Compound; Symmetry; Case; Theory; V/N [Å³ per atom]; lab value
LaNiZnGe; R3m; -; OFR2; 19.2; -
lutetium(III) sulfide; C2/c; -; r²SCAN+D3(BJ); 23.5; -
Au2Nb2V; I4/mmm; -; PBEsol; 16.4; -
S5Se2Sn7; R-3m; -; rMS-RPBEl; 25.6; -
RhTa; P4/mmm; -; PBEsol; 15.4; -
γ-Ge2N4Si; -; -; PBEsol; 9.4; -
AgW5; Cmmm; -; PBEsol; 15.9; -
BaBi2Mn2; I4/mmm; at 2 GPa; HSE06; 29.2; -
cinnabar mercuric telluride; -; -2% biaxial strain in the (11-20) plane; optB88-vdW; 31.4; unstrained HgTe (F-43m): volume 33.70 Å³/atom (diffraction)
CuLi3Ni8; P-3m1; -; PBEsol; 10.7; -
AuCd; P4/mmm; -; AM05; 18.3; AuCd (Pm-3m): volume 18.30 Å³/atom (diffraction)
MgPd3Sc2; P4/mmm; +3.6% uniaxial strain along [110]; HSE06; 17.6; -